Simulation summary

PBEsol gives In<sub>3</sub>ScAl<sub>2</sub>Sb<sub>6</sub> (indium scandium aluminum antimonide) [Pmm2] (remark: without LO-TO splitting) a highest zone-center phonon frequency of 301 cm-1. PET-MAD-S 1.6 (machine-learned potential) gives LuScZnIn [I4/mmm] (-1.5% biaxial strain in the (110) plane) (remark: without LO-TO splitting) a highest zone-center phonon frequency of 198 cm-1. r²SCAN gives Cd<sub>3</sub>Zn<sub>2</sub>SSe<sub>4</sub> [Imm2] (remark: without LO-TO splitting) a highest zone-center phonon frequency of 285 cm-1. LDA predicts that CsRb2Br3 [P-3m1] (on the lattice of CsRb2Cl3) (remark: without LO-TO splitting) has a highest zone-center phonon frequency of 140 cm-1. PBEsol gives KNbS<sub>3</sub> (potassium niobium sulfide) [R-3] (remark: without LO-TO splitting) a highest zone-center phonon frequency of 398 cm-1. r²SCAN gives aluminum orthoniobate [I4<sub>1</sub>md] (remark: without LO-TO splitting) a highest zone-center phonon frequency of 866 cm-1. PBEsol gives monoclinic barium bismuth oxide [C2/m] (-2% (001) biaxial strain) (remark: without LO-TO splitting) a highest zone-center phonon frequency of 499 cm-1. Experimentally, unstrained BaBiO3 (monoclinic distorted perovskite, C2/m) has a highest zone-centre phonon of 570 cm⁻¹ (Raman scattering). PET-MAD-S 1.6 (machine-learned potential) predicts that TiRh<sub>2</sub>Sn intermetallic [I4/mmm] (remark: without LO-TO splitting) has a highest zone-center phonon frequency of 235 cm-1. HSE06 predicts that TaTiNi<sub>2</sub>Ge<sub>4</sub> (tantalum titanium nickel germanide) [P4mm] (pressure: 10 GPa) (remark: without LO-TO splitting) has a highest zone-center phonon frequency of 320 cm-1. HSE06 gives Sc<sub>2</sub>PbSnO<sub>6</sub> (scandium lead tin oxide) [R3] (remark: without LO-TO splitting) a highest zone-center phonon frequency of 671 cm-1. HSE06 gives Ni<sub>4</sub>CaAsP<sub>2</sub> [P4/mmm] (remark: without LO-TO splitting) a highest zone-center phonon frequency of 376 cm-1. HSE06 predicts that K<sub>3</sub>F<sub>2</sub>Br [Immm] (uniaxial strain ε = +3% along [100]) (remark: without LO-TO splitting) has a highest zone-center phonon frequency of 217 cm-1. MACE-MPA-0+D3(BJ) (machine-learned potential) gives Bi<sub>2</sub>Se<sub>2</sub>IBr [Pm] (uniaxial strain ε = +2.4% along [001]) (remark: without LO-TO splitting) a highest zone-center phonon frequency of 174 cm-1. r²SCAN predicts that SnPb<sub>5</sub>S<sub>2</sub>Te<sub>4</sub> [Pm] (-2.4% (100) biaxial strain) (remark: without LO-TO splitting) has a highest zone-center phonon frequency of 183 cm-1. LDA gives Hg<sub>4</sub>S<sub>2</sub>SeTe [R3m] (remark: without LO-TO splitting) a highest zone-center phonon frequency of 276 cm-1. LDA predicts that SrAu5 [P6/mmm] (remark: without LO-TO splitting) has a highest zone-center phonon frequency of 211 cm-1. MACE-MPA-0 (machine-learned potential) gives V<sub>6</sub>Mo intermetallic [R-3] (-1.5% (0001) biaxial strain) (remark: without LO-TO splitting) a highest zone-center phonon frequency of 254 cm-1. PET-OMat-S (machine-learned potential) gives Cu<sub>2</sub>YGeSi [I4mm] (remark: without LO-TO splitting) a highest zone-center phonon frequency of 371 cm-1. GFN1-xTB (tight binding) predicts that PbSiGe<sub>6</sub> [I-4] (under biaxial strain of +3% in the (001) plane, other dimensions fixed) (remark: without LO-TO splitting) has a highest zone-center phonon frequency of 236 cm-1. r²SCAN gives SrMg<sub>5</sub>As<sub>4</sub> (strontium magnesium arsenide) [P-3m1] (remark: without LO-TO splitting) a highest zone-center phonon frequency of 292 cm-1. r²SCAN predicts that AlBAs<sub>2</sub> [P-4m2] (+0.5% (001) biaxial strain) (remark: without LO-TO splitting) has a highest zone-center phonon frequency of 608 cm-1. PBEsol predicts that Cu<sub>3</sub>Ga intermetallic [I4/mmm] (remark: without LO-TO splitting) has a highest zone-center phonon frequency of 236 cm-1. MACE-MPA-0 (machine-learned potential) gives Al<sub>2</sub>SbBi [I-42d] (remark: without LO-TO splitting) a highest zone-center phonon frequency of 275 cm-1. r2SCAN+D3(BJ) predicts that Ge3S3SeTe2 [P31m] (on the lattice of Hf3S3SeTe2) (remark: without LO-TO splitting) has a highest zone-center phonon frequency of 307 cm-1. r²SCAN predicts that Ta2O5 [Cmmm] (+4.5% shear strain between [001] and [100]) (remark: without LO-TO splitting) has a highest zone-center phonon frequency of 859 cm-1. optB88-vdW predicts that Cs<sub>2</sub>SeI<sub>4</sub> [I4/mmm] (-1.2% (001) biaxial strain) (remark: without LO-TO splitting) has a highest zone-center phonon frequency of 144 cm-1. PBEsol gives cubic perovskite caesium magnesium chloride (remark: without LO-TO splitting) a highest zone-center phonon frequency of 246 cm-1. r²SCAN predicts that ordered PbSe<sub>0.5</sub>Te<sub>0.5</sub> [R-3m] (-1.5% (0001) biaxial strain) (remark: without LO-TO splitting) has a highest zone-center phonon frequency of 144 cm-1. HSEsol gives VCo intermetallic [Pm-3m] (remark: without LO-TO splitting) a highest zone-center phonon frequency of 263 cm-1. PBEsol gives MgHfAs<sub>2</sub> (magnesium hafnium arsenide) [R-3m] (remark: without LO-TO splitting) a highest zone-center phonon frequency of 228 cm-1. PBEsol predicts that NbV5Sn2 [P-4m2] (remark: without LO-TO splitting) has a highest zone-center phonon frequency of 253 cm-1. HSE06 predicts that HfCuSi<sub>2</sub> (hafnium copper silicide) [P4/nmm] (-2.4% (001) biaxial strain) (remark: without LO-TO splitting) has a highest zone-center phonon frequency of 370 cm-1.